Simulation summary

TiSnS4 [#82], on the lattice of ZrSnS4 by PBEsol → electron effective mass 0.64 m_e
InGa2AlAs4 [#111] by PBEsol → formation energy -0.30 eV/atom
CsCl-type TiOs by PET-OMAD-S (machine-learned potential) → volume 14.3 Å³/atom [measured: volume 14.61 Å³/atom (diffraction)]
tantalum [#229] by r2SCAN → volume 18.2 Å³/atom [measured: volume 18.01 Å³/atom (diffraction)]
LaIrSi3 [#107] by LDA → volume 17.6 Å³/atom [measured: volume 18.04 Å³/atom (diffraction)]
AlBN2 [#156], -2.25% uniaxial strain along [1-100] by PBEsol → mean transverse strain 0.531 %
B11 TiCu, +1% biaxial strain in the (001) plane by PBE → volume 14.6 Å³/atom [measured: unstrained TiCu (P4/nmm): volume 14.22 Å³/atom (diffraction)]
zirconia [#137] by PBE → volume 11.4 Å³/atom [measured: volume 11.13 Å³/atom (diffraction)]
α′-Ag3In by PBE → mean Fermi velocity 12.23 10⁵ m/s
InBP2 [#115] by PBE → volume 18.1 Å³/atom
Ti [P6/mmm] by LDA → volume 15.8 Å³/atom [measured: Ti (P63/mmc): volume 17.64 Å³/atom (diffraction)]
Cu3Bi2 [#164] by PBE → density of states within about 0.2 eV of the Fermi level 0.424 states/eV per atom
rock-salt CsCl [Fm-3m] by PET-OMAD-S (machine-learned potential) → volume 40.9 Å³/atom [measured: volume 43.24 Å³/atom (diffraction)]
tetragonal palladium oxide, at 5 GPa by PBEsol → change in volume -2.657 %
TiPt2Al [#99] by PBEsol → density of states within about 0.2 eV of the Fermi level 0.516 states/eV per atom, mean Fermi velocity 3.117 10⁵ m/s, shear modulus (Hill average) 46.89 GPa, Young's modulus (Hill average) 129.4 GPa, elastic constant C11 202.1 GPa, elastic constant C12 189.8 GPa
NaMgGe [#129] by PET-OMat-S (machine-learned potential) → lowest optical phonon at the zone centre (negative if imaginary) 104.7 cm⁻¹
Ti2CuGa [I4/mmm] by PBEsol (remark: without LO-TO splitting) → highest zone-center phonon 291 cm-1
Mg6SbAs3 [Cm] by optB88-vdW → formation energy -0.62 eV/atom
RhIrAl2 [#123] by MACE-MPA-0 (machine-learned potential) → formation energy -1.03 eV/atom
TaNb2CN2 [#187] by SevenNet-l3i5 (machine-learned potential) → volume 11.3 Å³/atom
B1 scandium antimonide by PBEsol → electrons' mean free path at 300 K 25.61 nm
half-Heusler HfPtGe [#216] by LDA → static dielectric constant 19.9
indium phosphide, -1.2% uniaxial strain along [111] by PBEsol → electron effective mass 0.05 m_e [measured: unstrained InP (zincblende, F-43m): electron mass 0.077 m_e (300 K)]
zinc-blende ZnS, +0.8% biaxial strain in the (001) plane by PBEsol → hole mass (harmonic mean over directions) 0.352 m_e, shear modulus (Hill average) 34.53 GPa, Young's modulus (Hill average) 90.25 GPa, energy relative to the unstrained cell 0.427 meV/atom, Poisson's ratio (Hill average) 0.307 [measured: unstrained ZnS (sphalerite, F-43m): Poisson's ratio 0.29 (CVD material); unstrained ZnS (zincblende, F-43m): hole mass 0.59 m_e (300 K), Young's modulus 75 GPa; unstrained ZnS (β, F-43m): shear modulus 31.2 GPa]
ZnSiN2 [R3m] by PET-OMAD-S (machine-learned potential) → elastic constant C44 75.21 GPa, Poisson's ratio (Hill average) 0.281, longitudinal speed of sound in a polycrystal 7.988 km/s, transverse speed of sound in a polycrystal 4.411 km/s, elastic Debye temperature 669.0 K
Cu3Sn [#221] by PET-OMAD-S (machine-learned potential) → volume 13.8 Å³/atom [measured: Cu3Sn (Cmcm): volume 14.29 Å³/atom (293 K, diffraction)]
zinc-blende CdTe [F-43m], +3% biaxial strain in the (001) plane, other dimensions held by r2SCAN → calculated smallest direct gap 0.907 eV [measured: unstrained CdTe (sphalerite, F-43m): band gap 1.5 eV (at Γ)]
hcp zinc [#194] by PBE → resistivity times mean free path, ρλ (along c) 7.841 10⁻¹⁶ Ω m²
wurtzite SiGe [#186], -2.4% biaxial strain in the (0001) plane, other dimensions held by GLLB-SC → hole mass (harmonic mean over directions) 0.210 m_e
B2PN [P-4m2] by PET-OMat-S (machine-learned potential) → energy of mixing from BP and BN in the F-43m structure 532.4 meV/atom
antifluorite sodium oxide by HSE06@PBE → calculated smallest direct gap 3.542 eV
titanium nitride by PBEsol → lattice constant a 4.206 Å, density 5.524 g/cm³, mean distance to the nearest neighbour 2.103 Å, mean distance from Ti to its 6 nearest neighbours 2.103 Å [measured: a = 4.241 Å (powder, diffraction database), density 5.43 g/cm³ (theoretical (fully dense) value)]